Simulation summary

aluminum, (10-11) film, ~11 Å thick, outermost Al replaced by Cu / hybrid DFT (HSE06) / calculated band gap 0.00 eV
Ru3Ir2NiAl2(110) (space group P4/mmm), 5.8 Å thick film / r2SCAN+rVV10 / calculated band gap 0.00 eV
CaMgY2(110) (space group P4/mmm), 10.6 Å thick film / hybrid DFT (HSE06) / calculated band gap 0.00 eV
Tl2HSBr, (100) film, about 12 Å thick (on the ordered crystal's own axes), with K for the outermost Tl / hybrid DFT (HSE06) / calculated band gap 2.78 eV
Pb2Ti3O8(110) (space group C2/m), 5.3 Å thick film / hybrid DFT (HSE06) / calculated band gap 4.20 eV
RuAsSe(100) (space group P21/c), 11.2 Å thick film / HISS / calculated band gap 0.88 eV
Zr5Ti4Ir4 (space group I4/m), (101) surface, 7.9 Å film / hybrid DFT (HSE06) / calculated band gap 0.00 eV
neptunyl fluoride (space group R-3m) / HSE06+D3(BJ) / calculated band gap 3.58 eV
Sc3SnO(100) (space group P4/mbm), 12.3 Å thick film / optB88-vdW / calculated band gap 0.00 eV
Ta4C2N (space group R-3m), (11-20) surface, 7.8 Å film / BEEF-vdW / calculated band gap 0.00 eV
Sr2CaV2O8 (space group Cm) / CAM-B3LYP / calculated band gap 8.49 eV
phosphorus pentabromide(001) (space group Pbcm), 8.4 Å thick film / HISS+SOC / calculated band gap 2.88 eV
Mg4PtCu(100) (space group I422), 6.4 Å thick film / hybrid DFT (HSE06) / calculated band gap 0.00 eV
MgAgInSe3(010) (space group Cm), 6.4 Å thick film / hybrid DFT (HSE06) / calculated band gap 2.26 eV
MnFe2Ni3(110) (space group C2/m), 9.3 Å thick film / DFT-PBEsol (remark: doubtful) / calculated band gap 0.00 eV
IrCu3Al6, (11-20) film, about 8 Å thick, with Ga for the outermost Al / DFT (r2SCAN) / calculated band gap 0.00 eV
YZr5N6(010) (space group C2/m), 4.9 Å thick film / DFT-PBEsol / calculated band gap 0.00 eV
TiPdAu(100) (space group I4mm), 8.3 Å thick film / hybrid DFT (HSE06) / calculated band gap 0.00 eV
Ti2CoGa3 (space group P63/mmc) / HISS / calculated band gap 0.00 eV
iron monostannide, (10-11) film, ca. 8 Å thick / hybrid DFT (HSE06) / calculated band gap 0.00 eV
Mg8Ag2In(010) (space group Imm2), 14.2 Å thick film / hybrid DFT (HSE06) / calculated band gap 0.00 eV
Rb3CrH6 (space group Fm-3m) / HISS / calculated band gap 5.17 eV
cobalt monosilicide(100) (space group Pnma), 10.6 Å thick film / DFT (r2SCAN) / calculated band gap 0.00 eV
MgZn2O3 (space group P-3m1) / HISS / calculated band gap 4.83 eV; vs lab value: MgZn2O3 (alloy, P63mc): band gap 3.99 eV (film, optical transmission)
ruthenium monoboride(010) (space group Immm), 9.8 Å thick film / DFT (r2SCAN) / calculated band gap 0.00 eV
MgAg2Cu(100) (space group I-4m2), 9.8 Å thick film / hybrid DFT (HSE06) / calculated band gap 0.00 eV
Mg4Au3Ga(110) (space group P4/mmm), 11.6 Å thick film / DFT-PBEsol / calculated band gap 0.00 eV
CuBO2 (space group I-42d) / hybrid DFT (HSE06) / calculated band gap 2.89 eV
TiIrGe(001) (space group Pnma), 3.7 Å thick film / DFT-PBEsol / calculated band gap 0.00 eV; vs lab value: bulk TiIrGe (Pnma): band gap 0 eV (a metal, no gap)
SrAuAs(11-20) (space group P-6m2), 4.4 Å thick film / hybrid DFT (HSE06) / calculated band gap 0.58 eV
Ca3Ga2Ge2 (space group Immm) / BEEF-vdW / calculated band gap 0.00 eV
Ca2Pd3Sb (space group P63/mmc) / hybrid DFT (HSE06) / calculated band gap 0.00 eV